Computed values

rev-vdW-DF2 gives fluorite-type platinum dialuminide (ε_[111] = +2.4%, uniaxial) (remark: without LO-TO splitting) a top optical phonon of 287 cm-1.

PBEsol+D3(BJ) predicts that In4AlSb5 in #119 ([110], [001] shear strain component = +2.25%) has an energy relative to the unstrained cell of 1.528 meV/atom and a shear stress of 0.658 GPa.

Experiment gives unstrained WCo3 (P63/mmc) a volume of 11.69 Å³/atom (diffraction). PET-OMat-S (machine-learned potential) gives D019 WCo3 in P63/mmc (-1% biaxial strain in the (0001) plane) a volume of 11 Å³/atom.

HSE06+BSE gives Rb2PbZnF6 in #225 a binding energy of the lowest direct exciton of 1.202 eV, an energy of the lowest bright exciton of 5.172 eV and a refractive index at 589 nm with excitons of 1.716.

r2SCAN+rVV10 predicts that stannite Ag2CdSnSe4 has a volume of 28 Å³/atom.

r2SCAN+rVV10 gives NiFe3 in #47 (remark: doubtful: it includes the strain energy of another functional's geometry) an energy of formation of 0.0 eV/atom.

DFT-LDA gives Ba2BN2H in R-3m a hole mass (harmonic mean over directions) of 0.941 m_e.

HSE06 hybrid DFT predicts that Zr3IrNi2Zn3 in P-62m has an energy of formation of -0.5 eV/atom.

PBEsol+DMFT predicts that Be2Ti in #191 has a largest lasting moment of a d shell in the paramagnet of 0.251 μB, a largest instantaneous moment of a d shell of 1.730 μB and a mass enhancement of the quasiparticles of 1.201.

r2SCAN meta-GGA predicts that ZnBiS2I in #12 (remark: doubtful: two programs disagree under PBEsol) has a mean electron mass of 0.37 m_e.

DFT (PBEsol) gives PdPt3As8 in #148 a bulk modulus of 149 GPa.

r2SCAN meta-GGA gives Y4Te3S4 in #12 a lowest optical phonon at the zone centre (negative if imaginary) of 14.22 cm⁻¹, a mean electronic relative permittivity of 7.440 and a long-wavelength refractive index (mean over directions) of 2.728.

HSE06 hybrid DFT predicts that Sr6S5Te in #12 (remark: without LO-TO splitting) has a top optical phonon of 244 cm-1.

LAK gives WRuSiGe3 in #8 a density of states within about 0.2 eV of the Fermi level of 0.344 states/eV per atom.

DFT (PBEsol) predicts that AgZn2InSe4 in I-42m (remark: without LO-TO splitting) has a top optical phonon of 219 cm-1.

GW (G0W0 from r2SCAN) gives BaTiF6 in R-3m (-1.2% uniaxial strain along [11-20]) a computed band gap of 8.5 eV.

r2SCAN meta-GGA predicts that Al2STe2 in #44 has a density of 3.826 g/cm³, a mean distance to the nearest neighbour of 2.378 Å, a lattice constant a of 4.147 Å, a lattice constant b of 12.06 Å, a lattice constant c of 5.921 Å and a mean distance from the Al site to its first shell of neighbours of 2.197 Å.

TM gives Pb5S2Se3 in R3m a hole mass (harmonic mean over directions) of 0.634 m_e.

vdW-DF2 gives CsLi2SeCl in I4mm a shear modulus (Hill average) of 12.87 GPa, a Young's modulus (Hill average) of 32.33 GPa, an elastic constant C11 of 47.76 GPa, an elastic constant C12 of 8.65 GPa and an elastic constant C13 of 14.13 GPa.

DFT (PBEsol) gives Cs2NaInH6 in Fm-3m a lowest optical phonon at the zone centre (negative if imaginary) of 74.60 cm⁻¹, a mean electronic relative permittivity of 4.148, a long-wavelength refractive index (mean over directions) of 2.037 and a birefringence (extraordinary less ordinary index) of 0.000.

DFT (PBEsol) predicts that FeP (iron monophosphide) in #63 has a lowest optical phonon at the zone centre (negative if imaginary) of 138.6 cm⁻¹.

r2SCAN meta-GGA gives AgHg2InS4 in #121 a lowest optical phonon at the zone centre (negative if imaginary) of 25.14 cm⁻¹.

r2SCAN meta-GGA predicts that NbAuAl in #63 has a volume of 17 Å³/atom.

Experiment gives AuIn2 (Fm-3m) a formation enthalpy of -18 kcal/mol (298.15 K). DFT-LDA predicts that AuIn2 in Fm-3m has an energy of formation of -0.3 eV/atom.